When In2Pt3Ti in P4/mmm is calculated with MACE-MPA-0 (machine-learned potential) (remark: doubtful: it relaxed to a cell whose proportions differ from the given one's by over 8%), the VRH shear modulus G is 33.65 GPa, the VRH-averaged elastic modulus E is 93.89 GPa, the second-order elastic constant C11 is 174.7 GPa, the second-order elastic constant C12 is 152.8 GPa, the second-order elastic constant C13 is 126.6 GPa and the second-order elastic constant C33 is 182.0 GPa.

Experimentally, HgSe (F-43m) has a shear modulus of 14.8 GPa (isotropic average of measured elastic constants). When cinnabar-type HgSe is calculated with PBEsol, the VRH shear modulus G is 14.89 GPa, the VRH-averaged elastic modulus E is 38.54 GPa, the second-order elastic constant C11 is 47.24 GPa, the second-order elastic constant C12 is 15.71 GPa and the second-order elastic constant C13 is 25.47 GPa.

When tetragonal SiS2 in I-42d is calculated with PET-OMAD-S (machine-learned potential), the VRH shear modulus G is 14.91 GPa, the VRH-averaged elastic modulus E is 37.01 GPa, the second-order elastic constant C11 is 49.48 GPa, the second-order elastic constant C12 is -5.25 GPa, the second-order elastic constant C13 is 26.57 GPa and the second-order elastic constant C33 is 46.02 GPa.

When CsCaSCl in R3m is calculated with LDA, the VRH shear modulus G is 16.83 GPa, the VRH-averaged elastic modulus E is 43.94 GPa, the second-order elastic constant C11 is 53.86 GPa, the second-order elastic constant C12 is 27.19 GPa and the second-order elastic constant C13 is 26.32 GPa.

We ran PBEsol on PdAu in Pmmn and found that its VRH shear modulus G is 47.17 GPa, its VRH-averaged elastic modulus E is 130.7 GPa, its Hill-averaged Poisson ratio is 0.385, its isotropic aggregate VP is 3.971 km s⁻¹, its speed of sound (shear waves, polycrystal) is 1.716 km s⁻¹ and its Debye temperature from elastic constants is 230.4 K.

We ran PBEsol on HgCdC4N4SeS3 in P1 and found that its VRH shear modulus G is 2.63 GPa, its VRH-averaged elastic modulus E is 6.59 GPa, its Γ-point frequency of the computational cell's topmost phonon branch is 2162 cm^-1, its ΔE_mix vs. I-4 CdHgC4N4Se4 and I-4 CdHgC4N4S4 is -0.083 meV/atom, its Hill-averaged Poisson ratio is 0.252 and its isotropic aggregate VP is 1.580 km s⁻¹.

We ran PET-OMAD-S (machine-learned potential) on AlRu3Ta4 in P4/mmm and found that its VRH shear modulus G is 81.92 GPa, its VRH-averaged elastic modulus E is 217.9 GPa, its second-order elastic constant C11 is 366.4 GPa, its second-order elastic constant C12 is 116.5 GPa, its second-order elastic constant C13 is 171.1 GPa and its second-order elastic constant C33 is 272.6 GPa.

When Cu3YB2 in P6/mmm is calculated with PET-OMat-S (machine-learned potential), the VRH shear modulus G is 74.64 GPa, the VRH-averaged elastic modulus E is 190.8 GPa, the second-order elastic constant C11 is 243.9 GPa, the second-order elastic constant C12 is 75.91 GPa, the second-order elastic constant C13 is 105.0 GPa and the second-order elastic constant C33 is 231.6 GPa.

We ran PET-OMAD-S (machine-learned potential) on Al4Ba in I4/mmm and found that its VRH shear modulus G is 25.75 GPa, its VRH-averaged elastic modulus E is 65.93 GPa, its second-order elastic constant C11 is 78.37 GPa, its second-order elastic constant C12 is 33.26 GPa, its second-order elastic constant C13 is 33.45 GPa and its second-order elastic constant C33 is 94.47 GPa.

When ZnBe5 in F-43m is calculated with MACE-MPA-0 (machine-learned potential), the VRH shear modulus G is 115.1 GPa, the VRH-averaged elastic modulus E is 261.3 GPa, the second-order elastic constant C11 is 270.0 GPa, the second-order elastic constant C12 is 43.80 GPa, the second-order elastic constant C44 is 116.5 GPa and the Hill-averaged Poisson ratio is 0.135.

When CdBeGeO4 in I-4 is calculated with MACE-MPA-0+D3(BJ) (machine-learned potential), the VRH shear modulus G is 46.64 GPa, the VRH-averaged elastic modulus E is 120.2 GPa, the second-order elastic constant C11 is 176.5 GPa, the second-order elastic constant C12 is 85.44 GPa, the second-order elastic constant C13 is 70.50 GPa and the second-order elastic constant C33 is 98.46 GPa.

When Ga2B4As3Sb3 in P3m1 is calculated with MACE-MPA-0 (machine-learned potential), the VRH shear modulus G is 42.89 GPa, the VRH-averaged elastic modulus E is 111.7 GPa, the second-order elastic constant C11 is 158.5 GPa, the second-order elastic constant C12 is 64.73 GPa, the second-order elastic constant C13 is 56.02 GPa and the second-order elastic constant C33 is 174.1 GPa.

When YTi2N3 in P-3m1 is calculated with PET-OMat-S (machine-learned potential), the VRH shear modulus G is 146.3 GPa, the VRH-averaged elastic modulus E is 358.8 GPa, the second-order elastic constant C11 is 386.3 GPa, the second-order elastic constant C12 is 112.2 GPa, the second-order elastic constant C13 is 137.4 GPa and the second-order elastic constant C33 is 427.0 GPa.

We ran PET-OMAD-S (machine-learned potential) on Ti6InGaN2 in Fm-3m and found that its VRH shear modulus G is 46.83 GPa, its VRH-averaged elastic modulus E is 127.3 GPa, its Γ-point frequency of the computational cell's topmost phonon branch is 642.9 cm^-1, its Hill-averaged Poisson ratio is 0.359, its isotropic aggregate VP is 5.963 km s⁻¹ and its speed of sound (shear waves, polycrystal) is 2.797 km s⁻¹.

When CuCo7 in Fm-3m is calculated with PET-OMat-S (machine-learned potential), the VRH shear modulus G is 90.78 GPa, the VRH-averaged elastic modulus E is 234.2 GPa, the second-order elastic constant C11 is 252.6 GPa, the second-order elastic constant C12 is 152.8 GPa, the second-order elastic constant C44 is 135.4 GPa and the Hill-averaged Poisson ratio is 0.290.

When MgCd3SeS3 in Amm2 is calculated with MACE-MPA-0 (machine-learned potential), the VRH shear modulus G is 14.42 GPa, the VRH-averaged elastic modulus E is 39.36 GPa, the Γ-point frequency of the computational cell's topmost phonon branch is 281.3 cm^-1, the Hill-averaged Poisson ratio is 0.364, the isotropic aggregate VP is 4.008 km s⁻¹ and the speed of sound (shear waves, polycrystal) is 1.851 km s⁻¹.

When GaLaOS2 in Pca2_1 is calculated with SevenNet-l3i5 (machine-learned potential), the VRH shear modulus G is 31.34 GPa, the VRH-averaged elastic modulus E is 79.95 GPa, the Hill-averaged Poisson ratio is 0.275, the isotropic aggregate VP is 4.660 km s⁻¹, the speed of sound (shear waves, polycrystal) is 2.595 km s⁻¹ and the Debye temperature from elastic constants is 313.8 K.

We ran r2SCAN on VMnInH6 in P312 (remark: doubtful: the cell isn't fully relaxed) and found that its VRH shear modulus G is 16.09 GPa, its VRH-averaged elastic modulus E is 40.95 GPa, its second-order elastic constant C11 is 58.33 GPa, its second-order elastic constant C12 is 17.82 GPa, its second-order elastic constant C13 is 19.05 GPa and its second-order elastic constant C33 is 43.67 GPa.

When GaPtSr in P-6m2 is calculated with PET-OMAD-S (machine-learned potential), the VRH shear modulus G is 20.04 GPa, the VRH-averaged elastic modulus E is 54.51 GPa, the second-order elastic constant C11 is 119.2 GPa, the second-order elastic constant C12 is 91.29 GPa, the second-order elastic constant C13 is 35.59 GPa and the second-order elastic constant C33 is 71.17 GPa.

We ran PBEsol on PtKCsH2 in R3m and found that its VRH shear modulus G is 5.00 GPa, its VRH-averaged elastic modulus E is 13.53 GPa, its second-order elastic constant C11 is 23.06 GPa, its second-order elastic constant C12 is 14.13 GPa and its second-order elastic constant C13 is 9.35 GPa.

We ran SevenNet-0 (machine-learned potential) on ZnHg3Cd2S6 in Cm and found that its VRH shear modulus G is 15.00 GPa, its VRH-averaged elastic modulus E is 41.02 GPa, its Hill-averaged Poisson ratio is 0.367, its isotropic aggregate VP is 3.498 km s⁻¹, its speed of sound (shear waves, polycrystal) is 1.601 km s⁻¹ and its Debye temperature from elastic constants is 182.2 K.

When Ga2InBAs4 in Cm is calculated with PBEsol, the VRH shear modulus G is 42.33 GPa, the VRH-averaged elastic modulus E is 106.4 GPa, the Hill-averaged Poisson ratio is 0.257, the empirically estimated Vickers hardness is 6.391 GPa, the isotropic aggregate VP is 4.861 km s⁻¹ and the speed of sound (shear waves, polycrystal) is 2.781 km s⁻¹.

We ran PET-OMAD-S (machine-learned potential) on SnSc2Mg in P4/mmm and found that its VRH shear modulus G is 42.33 GPa, its VRH-averaged elastic modulus E is 103.2 GPa, its second-order elastic constant C11 is 110.9 GPa, its second-order elastic constant C12 is 26.33 GPa, its second-order elastic constant C13 is 45.11 GPa and its second-order elastic constant C33 is 96.81 GPa.

When Ru2WTi in Cmcm is calculated with PET-OMat-S (machine-learned potential), the VRH shear modulus G is 86.88 GPa, the VRH-averaged elastic modulus E is 233.2 GPa, the Hill-averaged Poisson ratio is 0.342, the isotropic aggregate VP is 5.462 km s⁻¹, the speed of sound (shear waves, polycrystal) is 2.678 km s⁻¹ and the Debye temperature from elastic constants is 364.2 K.

When Mg2Zn3O5 in Imm2 is calculated with MACE-MPA-0 (machine-learned potential), the VRH shear modulus G is 44.55 GPa, the VRH-averaged elastic modulus E is 119.5 GPa, the Hill-averaged Poisson ratio is 0.341, the isotropic aggregate VP is 6.493 km s⁻¹, the speed of sound (shear waves, polycrystal) is 3.192 km s⁻¹ and the Debye temperature from elastic constants is 461.9 K.

When Na3Ba2CaP2Sb in Amm2 is calculated with MACE-MPA-0 (machine-learned potential), the VRH shear modulus G is 21.63 GPa, the VRH-averaged elastic modulus E is 53.35 GPa, the Γ-point frequency of the computational cell's topmost phonon branch is 210.0 cm^-1, the ΔE_mix vs. P-62m Na3Ba3P2Sb and P-62m Na3Ca3P2Sb is 6.135 meV/atom, the Hill-averaged Poisson ratio is 0.234 and the isotropic aggregate VP is 4.123 km s⁻¹.

We ran SevenNet-0 (machine-learned potential) on Zn2Y in Imma and found that its VRH shear modulus G is 13.08 GPa, its VRH-averaged elastic modulus E is 36.68 GPa, its Γ-point frequency of the computational cell's topmost phonon branch is 162.8 cm^-1, its Hill-averaged Poisson ratio is 0.402, its isotropic aggregate VP is 3.643 km s⁻¹ and its speed of sound (shear waves, polycrystal) is 1.475 km s⁻¹.

When Sn2CaTe3 in P-3m1 is calculated with PET-MAD-S 1.6 (machine-learned potential), the VRH shear modulus G is 23.12 GPa, the VRH-averaged elastic modulus E is 57.90 GPa, the second-order elastic constant C11 is 66.79 GPa, the second-order elastic constant C12 is 19.10 GPa, the second-order elastic constant C13 is 29.91 GPa and the second-order elastic constant C33 is 58.90 GPa.

When CaGeIn4Se8 in R3m is calculated with SevenNet-0 (machine-learned potential), the VRH shear modulus G is 4.86 GPa, the VRH-averaged elastic modulus E is 14.03 GPa, the second-order elastic constant C11 is 61.48 GPa, the second-order elastic constant C12 is 40.00 GPa, the second-order elastic constant C13 is 32.78 GPa and the second-order elastic constant C33 is 41.38 GPa.

When TiW4Ta2 in R-3m is calculated with EAM (force field), the VRH shear modulus G is 102.7 GPa, the VRH-averaged elastic modulus E is 267.2 GPa, the second-order elastic constant C11 is 380.1 GPa, the second-order elastic constant C12 is 160.6 GPa, the second-order elastic constant C13 is 140.0 GPa and the second-order elastic constant C33 is 370.5 GPa.

We ran PET-OMat-S (machine-learned potential) on Zn2HgCdTe4 in P3m1 and found that its VRH shear modulus G is 15.83 GPa, its VRH-averaged elastic modulus E is 41.56 GPa, its second-order elastic constant C11 is 57.50 GPa, its second-order elastic constant C12 is 28.30 GPa, its second-order elastic constant C13 is 22.08 GPa and its second-order elastic constant C33 is 73.27 GPa.

We ran PBEsol on Ta2ScLuO8 in P2 and found that its VRH shear modulus G is 63.49 GPa, its VRH-averaged elastic modulus E is 168.4 GPa, its Γ-point frequency of the computational cell's topmost phonon branch is 812.4 cm^-1, its ΔE_mix vs. P2/c ScTaO4 and P2/c LuTaO4 is 9.893 meV/atom, its Hill-averaged Poisson ratio is 0.326 and its isotropic aggregate VP is 5.479 km s⁻¹.